Simulation summary

rhombohedral Al1 Ga1 La2 O6 (R-3)
functional: MACE-MPA-0 (machine-learned potential)
remark: doubtful: the cell is unstable against strain in DFT
C44: 86.88 GPa
polycrystalline Poisson's ratio ν (Hill average): 0.282
longitudinal sound speed in the polycrystalline material: 6.715 km s⁻¹
polycrystalline shear wave velocity: 3.697 km s⁻¹
Debye characteristic temperature from elastic data: 541.2 K

orthorhombic Nb1 W1 (Cmmm), (100) facet, t_film = 9.6 Å
functional: GGA-PBEsol
γ_surf: 3.68 J m⁻²

Bh CoPt (P-6m2), (11-20) surface, 5.4 Å film
functional: GGA-PBE
total magnetic moment per atom: 1.18 μB per atom

Nb3V2N5 (Amm2), (010) surface, 21.4 Å film
functional: GGA-PBE
remark: doubtful: it includes the strain energy of another functional's geometry
γ_surf: 3.00 J m⁻²

cubic In1 N1 (F-43m)
functional: GGA-PBEsol
V/N: 15.5 Å³ per atom
measured: In1 N1 (P63mc): volume = 15.39 Å³/atom (diffraction)

hexagonal B1 Mg1 O3 Rb1 (P6_3/mmc)
functional: r2SCAN meta-GGA
lattice parameter along the a axis: 5.334 Å
c-axis length: 5.656 Å

monoclinic O8 Te3 Zn2 (C2/c), (001) facet, t_film = 17.3 Å
functional: GGA-PBE
theoretical energy gap: 3.28 eV
measured: bulk O8 Te3 Zn2 (C2/c): band gap = 3.75 eV (single crystal, optical absorption)

orthorhombic Ca1 Li1 N1 (Pnma), (010) facet, t_film = 5.4 Å
functional: GGA-PBEsol
E_vac − E_VBM: 3.30 eV

hexagonal Ag3 Au1 (P6_3/mmc), (0001) facet, t_film = 9.6 Å
functional: PW91
remark: doubtful
N(E) within ~0.2 eV of E_F: 0.196 states/eV per atom

monoclinic Al1 As1 Ga5 P5 (Pm)
functional: DFT-LDA
lattice parameter along the a axis: 6.665 Å
cell length b: 3.847 Å
c-axis length: 9.414 Å

rhombohedral Ge1 Mg1 N2 (R-3m), neutral interstitial hydrogen, periodic cell with 28 atoms
functional: GGA-PBE
maximum atomic displacement in the host lattice: 0.298 Å

tetragonal O6 Pb2 Ti1 Zr1 (P4/mmm)
functional: GGA-PBE
V/N: 13.6 Å³ per atom